Task: estimate the TASK result for AlB₆P₇ (space group R3).
Answer: harmonic mean of the directional hole effective masses 0.255 m_e

Q: What does EAM (force field) give for Pd₅Au (space group C2/m)?
A: The lowest zone-center optical phonon frequency (negative if imaginary) is 76.62 cm-1.

Q: What does DFT-LDA give for a sheet of Ge2S3Se?
A: The electron affinity (EA) is 6.04 eV.

Task: estimate the HLE16 result for Rb₃AgH₄ (space group Imm2).
Answer: relative permittivity ε_r (electronic contribution, averaged over directions) 2.866 and n_avg (long-wavelength limit, mean over directions) 1.693

Task: estimate the r2SCAN meta-GGA result for Si (space group Ia-3) (+2.4% uniaxial strain along [001]).
Answer: atomic volume 18.7 A^3/atom
In experiments on unstrained Si (Ia-3), the volume is 18.26 Å³/atom (diffraction).

Q: What does HSE06+D3 give for Zr2Se3Te (space group C2/m) (+1.5% uniaxial strain along [010], other dimensions held)?
A: The calculated lowest direct band-gap energy E_dir is 0.747 eV, the strain energy is 2.393 meV per atom and the longitudinal stress in uniaxial tension (+) or compression (−) is 1.524 GPa.

Task: estimate the PET-MAD-S 1.6 (machine-learned potential) result for NaSr3Pd (space group I4mm).
Answer: E_f -0.21 eV atom⁻¹

Q: What does DFT (PBEsol) give for TaW₂Cu (space group Fm3̄m) (remark: without LO-TO splitting)?
A: The top zone-centre optical mode is 193 cm-1.

Q: What does HSE03+SOC give for Au₅Zn₃ (space group P4/mmm) ((001) plane strained biaxially by +1.5%, remaining dimensions unchanged)?
A: The calculated electronic band gap is 0.00 eV.

Task: estimate the r2SCAN meta-GGA result for Sc₂TaNbO₈ (space group P2) (at the lattice parameters of Lu₂TaNbO₈).
Answer: nearest-neighbor distance averaged over all atoms 1.974 Å and mean distance between the scandium site and the 8 closest atoms 2.371 Å

Q: What does r2SCAN meta-GGA give for Fe₂Pt₃Co₂ (space group C2/m)?
A: The magnetic moment per atom is 1.61 μ_B/atom.

Task: estimate the HSE06 hybrid DFT result for Cd2Zn3Ga3 (space group R32) (+3% biaxial strain in the (0001) plane, other dimensions held) (remark: doubtful).
Answer: density of states within about 0.2 eV of the Fermi energy 0.254 states/eV per atom

Task: estimate the HSE06+D3(BJ) result for C₁₂H₈N₂Te₄ (space group P1̄).
Answer: atomic volume 12.5 A^3/atom

Q: What does vdW-DF2 give for MnRh₂In₄ (space group P4/mmm)?
A: The density of states within about 0.4 eV of the Fermi energy is 0.537 states/eV per atom and the highest spin magnetic moment among all atomic sites is 3.447 μB.

Q: What does r2SCAN meta-GGA give for yttrium oxytungstate (space group C2/m)?
A: The harmonic mean of the directional hole effective masses is 2.399 m_e.

Task: estimate the DFT (PBEsol) result for CrVZrN3 (space group P3m1).
Answer: E_f -1.14 eV atom⁻¹